At the PET-MAD-S 1.6 (machine-learned potential) level, the (110) surface of TaNbWRu (F-43m) (6.7 Å film) shows a specific surface energy of 2.95 J m⁻². In experiments on undoped ZrO2 (P21/c), the band gap is 5.5 eV. At the LDA level, a rhodium-for-zirconium substitution (RhZr) in monoclinic ZrO2 (P21/c, #14) (1/8 substitution) shows a computed widest gap in the density of states around EF of 1.633 eV and a computed energy of the lowest unoccupied state relative to the highest occupied state of 0.000 eV. At the r2SCAN level, the (10-11) surface of Li2CaAg2As2 (R-3m, #166) (11.2 Å thick) shows a computed smallest valence-to-conduction band gap at the same k-point of 0.399 eV. At the r2SCAN level, the (010) surface of Sr2Pt2InSn3 (Cm) (11.1 Å film) shows a work function of 3.86 eV. According to SOGGA, SbTeSe (P-1) has a Voigt-Reuss-Hill Poisson ratio ν_VRH of 0.324, a polycrystalline longitudinal elastic wave velocity vl of 2.755 km s⁻¹, an isotropic aggregate VS of 1.406 km s⁻¹ and a ΘD (elastic) of 155.1 K. At the SG4 level, a neutral missing scandium atom (VSc) in Sc4RuIr3 (I4/mmm, #139) (simulation box of 32 atoms) shows a density of states within about 0.4 eV of the Fermi energy of 0.466 states/eV per atom. At the LC-ωPBE level, RbBr2Cl (P-1) (remark: doubtful: the step to a band edge, which was taken from another method's bands, may not hold here) shows a computed widest gap in the density of states around EF of 8.143 eV and a computed energy of the lowest unoccupied state relative to the highest occupied state of 8.143 eV. According to HSE06, the (100) surface of MgIrZn2 (I4/mmm, #139) (5.7 Å thick) has a work function of 4.40 eV. In experiments on undoped CuCNS (beta, hexagonal (rhombohedral), R3m), the band gap is 3.6 eV (powder, UV-visible absorption). At the MS0 level, Mo substituting for Cu in 3R beta-CuCNS (R3m) (1 in 8) (remark: doubtful) shows a computed widest gap in the density of states around EF of 0.567 eV. According to r2SCAN, the (001) surface of CsAuTe (Pmma, #51) (14.5 Å thick) has a specific surface energy of 0.10 J m⁻². At the PBEsol level, an aluminum-for-tin substitution (AlSn) in TiSnS4 (P2221, #17) (1/4 substitution) shows a total spin moment ms of the cell of 0.997 μB and a maximum site-projected spin moment of 0.151 μB. At the HSE06 level, the (10-10) surface of Pt3Cu (R-3m, #166) (6.3 Å thick) shows a computed energy gap of 0.00 eV. According to PBEsol, a neutral oxygen interstitial defect (O_i) in CaAlSiN3 (P21, #4) (relative to the pure elements, supercell of 36 atoms) has a ΔEf of -0.39 eV. At the LDA level, YScSb (P4/nmm, #129) (remark: doubtful: it includes the strain energy of another functional's geometry) shows an E_form of -0.94 eV/atom. At the r²SCAN+D3(BJ) level, Nb2W2S5Se3 (Pm, #6) shows a density of states within about 0.4 eV of the Fermi energy of 0.472 states/eV per atom. At the PBEsol level, a gallium-for-tin substitution (GaSn) in Au7AgIn2Sn2 (C2/m, #12) (1/4 substitution) (remark: doubtful) shows a density of states within about 0.4 eV of the Fermi energy of 0.360 states/eV per atom. At the HSEsol level, the (11-20) surface of CdHgSeTe (R3m) (4.5 Å film) shows a computed energy gap of 2.20 eV. According to HSE06, the (100) surface of RhPd3 (I4/mmm) (5.8 Å film) (remark: doubtful) has a work function of 4.79 eV. At the PBEsol+SOC level, a neutral missing actinium atom (VAc) in AcOCl (P4/nmm, #129) (simulation box of 24 atoms) shows a total spin moment ms of the cell of 2.978 μB, a maximum site-projected spin moment of 0.462 μB and a maximum absolute m_orb over all atomic sites of 0.018 μB. According to r2SCAN, a thin film exposing the (010) face of LuYO4 (~7 Å thick, indexed on the ordered crystal's axes, outermost Lu replaced by Sc) has a computed energy gap of 3.27 eV. According to r2SCAN, the (101) surface of AgCu4 (P4/mmm, #123) (10.6 Å thick) has a specific surface energy of 1.56 J m⁻². At the PBEsol level, the (311) surface of fluorite-type PtSn2 (Fm-3m, #225) (7.8 Å thick) shows a specific surface energy of 0.88 J m⁻². According to r2SCAN, the (100) surface of Fe3Pt2Ni (C2/m, #12) (19.2 Å thick) has a density of states within about 0.2 eV of the Fermi energy of 0.615 states/eV per atom, a spin polarization ratio near the Fermi energy of -53.91 % and a maximum site-projected spin moment of 3.254 μB. According to HSE06, the (010) surface of La2NiAgZn (P21/m, #11) (9.0 Å thick) has a density of states within about 0.2 eV of the Fermi energy of 0.578 states/eV per atom. According to r²SCAN+D3(BJ), the (100) surface of Au2Ag (Cmcm, #63) (6.1 Å thick) (remark: doubtful) has a density of states within about 0.2 eV of the Fermi energy of 0.322 states/eV per atom. According to r2SCAN, LaY2Cu (P4/mmm, #123) has an a of 3.498 angstrom, a c lattice constant of 9.213 angstrom, a density of 5.600 g/cm³, a mean nearest-neighbour distance of 3.118 angstrom and a minimum atomic pair distance r_min of 2.992 angstrom. When Au2Al (γ) is measured, the formation enthalpy is -104.7 kJ/mol. At the r2SCAN level, Au2Al (Cmc21, #36) shows an E_form of -0.32 eV/atom. According to PBEsol, a neutral nickel-on-silver antisite defect (NiAg) in NiAgIn4 (P4/mmm, #123) (simulation box of 24 atoms) has a density of states within about 0.4 eV of the Fermi energy of 0.427 states/eV per atom. According to LDA, a neutral missing manganese atom (VMn) in TaNbMoMn (F-43m, #216) (simulation box of 32 atoms) has a density of states within about 0.4 eV of the Fermi energy of 0.765 states/eV per atom. At the r2SCAN level, the (11-20) surface of InGa2BAs4 (R3m, #160) (5.9 Å thick) shows a mean nearest-neighbour distance of 2.284 angstrom, a separation of the film's two opposite outermost atomic planes of 4.585 angstrom and a minimum atomic pair distance r_min of 1.755 angstrom. At the TM level, the (100) surface of TiPtAu (P4/nmm, #129) (10.1 Å thick) shows a work function of 4.36 eV. As measured, ZnAs2 (P21/c) has a band gap of 1.05 eV (a direct gap, at an unstated temperature, from exciton absorption spectra). At the LAK level, ZnAs2 (P21/c, #14) shows a computed widest gap in the density of states around EF of 0.767 eV and a computed energy of the lowest unoccupied state relative to the highest occupied state of 0.767 eV.